Calculated properties

Ga2AlAs3 (Cm), V_As^{0} center (next to 1 Al and 3 Ga), 30-atom cell by DFT-LDA (remark: doubtful) → net spin magnetization integrated over the cell 0.000 μB, largest atomic spin magnetic moment 0.000 μB
PdNi6AgIn4 (Pmm2) by SevenNet-0 (machine-learned potential) → mean atomic volume 16.7 Å3/atom
InGa2AlSb4 (Pm), Pb_In center, 1 in 4 by GGA-PBE (remark: doubtful) → net spin magnetization integrated over the cell 0.219 μB, largest atomic spin magnetic moment 0.016 μB
Al2PAs (P3m1), V_Al^{0} center (next to 3 As and 1 P), 36-atom cell, from the pure elements by AM05 (remark: doubtful: it includes the strain energy of another functional's geometry) → E_f 4.14 eV
WVO4 (Pmn21) by GGA-PBEsol → total magnetic moment per atom 0.25 Bohr magnetons per atom
WMoS4 (Pmma), sheet, 3 layers by PBE+D3(BJ) → CBM depth below vacuum 4.22 eV
(110)-oriented Ru2CoPtAl4 surface (P4/mmm), 8.4 Å film by r2SCAN meta-GGA → DOS near EF (about ±0.2 eV) 0.541 states/eV per atom
TaMoS2Te2 (P-6m2), V_S^{0} center, 24-atom cell, from the pure elements by GGA-PBE (remark: doubtful: it includes the strain energy of another functional's geometry) → E_f 2.82 eV
LiCdC12 (P6/mmm), Pb_Cd center, 1 in 4 by GGA-PBE → DOS near EF (about ±0.4 eV) 0.214 states/eV per atom
wurtzite indium mononitride, Hg_In center, 1 in 18 by r2SCAN meta-GGA (remark: doubtful: the moment doesn't fit the electron count, so bands are partly filled on this k-mesh) → net spin magnetization integrated over the cell 0.851 μB, largest atomic spin magnetic moment 0.121 μB
(110)-oriented Cd2ZnTe3 surface (Cmc21), 4.4 Å film by HSE06@PBE → calculated lowest direct bandgap 3.196 eV
Mg2PtO4 (Imma), Sb_Mg center (4-fold site), 1 in 8 by GGA-PBE → calculated largest spacing between adjacent energy levels near the Fermi level 0.388 eV, calculated electronic gap between occupied and empty levels 0.000 eV
diantimony trisulfide (Sb2S3) (C2/m) by rev-vdW-DF2 → calculated Eg 0.76 eV; vs lab value: Sb2S3 (antimonite, Pnma): band gap 1.7 eV
(100)-oriented MgCd2S3 surface (Pmn21), 8.2 Å film by HSE06@PBE → E_vac − E_VBM 6.86 eV
MnVN2 (R-3m) by SevenNet-l3i5 (machine-learned potential) → E_f -0.69 eV per atom
MgZn4S4Se (Cm), V_Zn^{0} center (site 4 of 4), 30-atom cell, from the pure elements by DFT-LDA (remark: doubtful: it includes the strain energy of another functional's geometry) → E_f 4.17 eV
AuCuSn2, (010) film, about 11 Å thick ({0001} on the underlying hexagonal axes), with Si for the outermost Sn by GGA-PBEsol → calculated Eg 0.00 eV
3R-moly disulfide (R3m), sheet, 3 layers by r²SCAN+rVV10 (remark: doubtful) → E_vac − E_VBM 5.52 eV; vs lab value: MoS2 (2H monolayer, P63/mmc): ionisation energy 6.02 eV (monolayer, UPS)
Ga3AlN2P2 (P3m1), C substituting for N (next to 3 Al and 1 Ga), 1 in 8 by GGA-PBE (remark: doubtful: it includes the strain energy of another functional's geometry) → substitution energy 1.60 eV
Al6C3N2 (R-3m) by GGA-PBE → lattice parameter a 3.275 angstrom, length of lattice vector c 40.52 angstrom; vs lab value: a = 3.248, c = 40.03 Å (15R)
Rb3KH2F2 (I4/mmm), V_H^{0} center, 32-atom cell, from the pure elements by r²SCAN+D3(BJ)-ATM (remark: doubtful: it includes the strain energy of another functional's geometry) → E_f 1.17 eV
(010)-oriented IrCo2Al surface (Immm), 8.2 Å film by GGA-PBEsol → γ_surf 2.14 J/m2
manganese monophosphide (MnP) (Pnma), (100) surface, 10.3 Å film by GGA-PBE → DOS near EF (about ±0.2 eV) 0.627 states/eV per atom, spin polarisation near the Fermi level -14.19 %, largest atomic spin magnetic moment 2.598 μB
cadmium germanium nitride (CdGeN2) (P3m1), (11-20) surface, 6.6 Å film by GGA-PBEsol → E_vac − E_VBM 5.19 eV